{"compound": "C5H14ClN3", "space_group": "P2_1/c", "system": "at 2 GPa", "method": "r²SCAN+D3(BJ)", "computed minimum direct band gap [eV]": 4.871}
{"compound": "SrCO3", "space_group": "R32", "method": "hybrid DFT (HSE06)", "computed minimum direct band gap [eV]": 6.549}
{"compound": "PbTi2SnO6", "space_group": "Amm2", "method": "MVS", "computed minimum direct band gap [eV]": 1.446}
{"compound": "C6H12S2", "space_group": "P-1", "system": "at 1 GPa", "method": "GW (G0W0@HSE06)", "computed minimum direct band gap [eV]": 5.198}
{"compound": "Li4MgP2", "space_group": "R-3m", "method": "DFT (PBEsol)", "computed minimum direct band gap [eV]": 0.777}
{"compound": "TiSn2PtSe8", "space_group": "P2/m", "method": "r²SCAN+rVV10", "computed minimum direct band gap [eV]": 0.314}
{"compound": "C10H6O6", "space_group": "C2/c", "method": "HSE06+D3(BJ)", "computed minimum direct band gap [eV]": 3.286}
{"compound": "Mg2CdCl6", "space_group": "C2/m", "method": "N12-SX", "computed minimum direct band gap [eV]": 5.703}
{"compound": "SrPdBi2O6", "space_group": "R3", "method": "rSCAN", "computed minimum direct band gap [eV]": 1.292}
{"compound": "C22H12Se4", "space_group": "P-1", "system": "on the lattice of C22H12S4", "method": "HSE06+D3(BJ)", "computed minimum direct band gap [eV]": 2.280, "m_h* (harmonic average over directions) [m0]": 1.782}
{"compound": "Cd3Hg2ZnS6", "space_group": "P3m1", "method": "DFT (LDA)", "computed minimum direct band gap [eV]": 0.234}
{"compound": "Li3NbO8", "space_group": "I-42m", "method": "GW (G0W0@HSE06)", "computed minimum direct band gap [eV]": 6.211}
{"compound": "ordered Cd0.75Hg0.25Te", "space_group": "Fmm2", "system": "+1.5% uniaxial strain along [110]", "method": "M06-SX", "computed minimum direct band gap [eV]": 1.113, "measured": "Cd0.75Hg0.25Te (alloy, F-43m): optical gap 1.15 eV (film, electrodeposited as x = 0.72, annealed at 300 C with Hg loss, optical absorption)"}
{"compound": "ordered Sn0.1Ge0.1Si0.8", "space_group": "Imm2", "system": "+2% uniaxial strain along [001], other dimensions held", "method": "hybrid DFT (HSE06)", "computed minimum direct band gap [eV]": 0.926, "elastic strain energy [meV atom⁻¹]": 4.017, "axial stress under uniaxial loading (tensile positive) [GPa]": 2.987}
{"compound": "YLuH2O2S2", "space_group": "Pm", "method": "HLE16", "computed minimum direct band gap [eV]": 4.016}
{"compound": "Y2NbVO8", "space_group": "I-4m2", "method": "AM05", "computed minimum direct band gap [eV]": 3.396}
{"compound": "Ga2TeSe", "space_group": "P-3m1", "method": "evGW0@r²SCAN", "computed minimum direct band gap [eV]": 1.669, "measured": "GaTe0.5Se0.5 (alloy, monoclinic, C2/m): band gap 1.8 eV (nanostructure, photoluminescence)"}
{"compound": "chalcopyrite LiGaTe2", "space_group": "I-42d", "method": "DFT (PBEsol)", "computed minimum direct band gap [eV]": 1.729, "measured": "band gap 2.41 eV"}
{"compound": "t-ZrO2", "system": "+2.25% shear strain between [001] and [110]", "method": "HSEsol", "computed minimum direct band gap [eV]": 5.758, "measured": "ZrO2 (tetragonal, P42/nmc): smallest direct gap 5.87 eV (film, nanostructure, 5 nm layers in Al2O3 nanolaminate, Al2O3 absorption subtracted, optical transmission and reflection)"}
{"compound": "ScAl6GaP8", "space_group": "P3m1", "method": "hybrid DFT (HSE06)", "computed minimum direct band gap [eV]": 2.744, "m_h* (harmonic average over directions) [m0]": 0.439}
{"compound": "fergusonite YNbO4", "system": "+1.12% shear strain between [100] and [010]", "method": "hybrid DFT (HSE06)", "computed minimum direct band gap [eV]": 5.452, "m_h* (harmonic average over directions) [m0]": 1.702, "elastic strain energy [meV atom⁻¹]": 0.293, "shear stress [GPa]": 0.634, "measured": "unstrained YNbO4 (C2/c): optical gap 4.1 eV (absorbance spectrum)"}
{"compound": "gamma-MgH2", "space_group": "Pbcn", "system": "+0.8% uniaxial strain along [010]", "method": "hybrid DFT (HSE06)", "computed minimum direct band gap [eV]": 4.948, "m_h* (harmonic average over directions) [m0]": 1.101, "elastic strain energy [meV atom⁻¹]": 0.121, "axial stress under uniaxial loading (tensile positive) [GPa]": 0.614}
{"compound": "Hg2Be3Se3Te2", "space_group": "Cm", "system": "+2% uniaxial strain along [010], other dimensions held", "method": "GW (G0W0@r²SCAN)", "computed minimum direct band gap [eV]": 1.615}
{"compound": "LiCa2AgCl6", "space_group": "R3", "system": "at 2 GPa", "method": "hybrid DFT (HSE06)", "computed minimum direct band gap [eV]": 5.404, "median optical transition energy [eV]": 10.94}